formula  space group  lab value  theory  result
scandium oxide  Immm, orthorhombic  Sc2O3 (Ia-3): volume 11.96 Å³/atom (diffraction)  vdW-DF3-opt2  volume 12.5 A^3/atom
Cu5Sn  R32, rhombohedral  -  DFT (r2SCAN)  mass density 9.195 g/cm³; mean NN distance 2.603 Å; a-axis lattice constant 4.600 Å; unit-cell edge length c 12.90 Å; average Sn-site bond length (12 nearest neighbors) 2.656 Å